Computed values

1. Cu2HgGeSe3Te (Cm): r2SCAN volume 24.6 Å³/atom
2. zinc blende aluminum nitride, +3% shear strain between [110] and [001]: LDA (remark: doubtful) electron effective mass 0.37 m_e
3. Sc4FeZnAlGa (R3m): PET-OMat-S (machine-learned potential) lowest optical phonon at the zone centre (negative if imaginary) 89.63 cm⁻¹
4. HZO (I4_1/a): PBEsol lowest optical phonon at the zone centre (negative if imaginary) 86.10 cm⁻¹, mean electronic relative permittivity 5.366, long-wavelength refractive index (mean over directions) 2.316, birefringence (extraordinary less ordinary index) -0.116
5. LiZrPd2 (P63/mmc): r2SCAN bulk modulus 120 GPa
6. 4H-silicon carbide, +1.2% shear strain between [1-100] and [0001]: PBEsol hole mass (harmonic mean over directions) 0.704 m_e, energy relative to the unstrained cell 0.732 meV/atom, shear stress 1.891 GPa [lab value: unstrained SiC (4H, P63mc): hole mass = 1 m_e (density-of-states)]
7. La2Rh4FeAs3 (P-4m2): r2SCAN+SOC density of states within about 0.2 eV of the Fermi level 0.517 states/eV per atom, largest spin moment on one atom 3.020 μB, largest orbital moment on one atom, in size 0.055 μB
8. CaPbMo2O8 (I-4): PBEsol electron effective mass 2.03 m_e
9. Ta3Ti2W3 (Immm): OFR2 calculated band gap 0.00 eV
10. Ba2Y2Si2O (I4/mmm): r2SCAN formation energy -1.44 eV/atom
11. CuSiO3 (R-3): MS1 density of states within about 0.2 eV of the Fermi level 0.554 states/eV per atom, spin polarisation near the Fermi level -100 %, largest spin moment on one atom 0.693 μB
12. Zr5NiZn4 (P4/mmm), +1.6% biaxial strain in the (001) plane: r2SCAN energy relative to the unstrained cell 2.854 meV/atom, mean in-plane stress, positive in tension 1.778 GPa
13. SnO2 (I4/m), on the lattice of PbO2: r2SCAN hole mass (harmonic mean over directions) 5.221 m_e
14. Co5CuTi6 (Cmmm), +1% biaxial strain in the (100) plane: PBEsol density of states within about 0.4 eV of the Fermi level 1.130 states/eV per atom, spin polarisation near the Fermi level 9.97 %, largest spin moment on one atom 0.747 μB, energy relative to the unstrained cell 1.883 meV/atom, mean in-plane stress, positive in tension 2.390 GPa
15. Ag3InGa2Se6 (C2/m): r2SCAN lattice constant a 6.650 Å, lattice constant b 11.55 Å, lattice constant c 6.962 Å, density 6.905 g/cm³, mean distance to the nearest neighbour 2.685 Å, β of the conventional cell 108.9 °
16. Mo2As3 (C2/m), +2% uniaxial strain along [001], other dimensions held: r2SCAN density of states within about 0.2 eV of the Fermi level 0.381 states/eV per atom, energy relative to the unstrained cell 5.315 meV/atom, uniaxial stress, positive in tension 4.806 GPa
17. Zr6Co4AgAu (I4/mmm), +1% uniaxial strain along [001]: HSE06 calculated band gap 0.00 eV
18. InGa2P2Sb (Imm2): PET-OMAD-S (machine-learned potential) volume 24.2 Å³/atom
19. Sr2Mg2ZnAu3Al4 (Cm), on the lattice of Sr2Mg2ZnAu3Ga4: MS-B86bl calculated band gap 0.00 eV
20. Cd4SSe3 (Pmm2): LDA electron effective mass 0.04 m_e
21. Ru5Co7 (P3m1): PBEsol volume 11.8 Å³/atom
22. BaCO3 (R32): RS-DDH calculated smallest direct gap 7.747 eV
23. CaMgSn2O6 (Pmn2_1): MACE-MPA-0 (machine-learned potential) bulk modulus 152 GPa
24. diyttrium carbide electride (R-3m), +1.5% biaxial strain in the (10-10) plane, other dimensions held: r2SCAN density of states within about 0.2 eV of the Fermi level 0.772 states/eV per atom, mean Fermi velocity 2.267 10⁵ m/s, energy relative to the unstrained cell 4.778 meV/atom, mean in-plane stress, positive in tension 2.188 GPa
25. ScAl4N5 (Immm): MGGAC reflectance at 589 nm 16.06 %, refractive index at 589 nm 2.337, extinction coefficient at 589 nm 0.000, refractive index at 193 nm 2.606, extinction coefficient at 193 nm 0.675 [lab value: Al0.8Sc0.2N (wurtzite, P63mc): refractive index = 2.124 (film, at 1550 nm, in the basal plane, prism coupling)]
26. magnesium sulfide (P3m1): r2SCAN volume 22.6 Å³/atom [lab value: MgS (Fm-3m): volume = 17.61 Å³/atom (diffraction)]
27. CdHg3Mg4S2Se6 (Cm), +2% uniaxial strain along [010]: HSE06 longest distance from S to its first shell of neighbours 2.599 Å, mean transverse strain -0.716 %
28. Sc3SbTe2 (C2/m), Immm order: vdW-DF2 density of states within about 0.4 eV of the Fermi level 0.744 states/eV per atom
29. Ni7Zn (Fm-3m): MACE-MPA-0 (machine-learned potential) formation energy -0.05 eV/atom
30. Sb2S2Te (I4/mmm): r2SCAN+D4 reflectance at 589 nm 59.64 %, refractive index at 589 nm 5.233, extinction coefficient at 589 nm 3.607, refractive index at 193 nm 1.158, extinction coefficient at 193 nm 1.829
31. RbRuO3 (R-3m): r2SCAN formation energy -1.37 eV/atom
32. Ge2TeS3 (C2), +0.5% uniaxial strain along [010]: PET-OMat-S+D3(BJ) (machine-learned potential) energy relative to the unstrained cell 0.046 meV/atom, uniaxial stress, positive in tension 0.117 GPa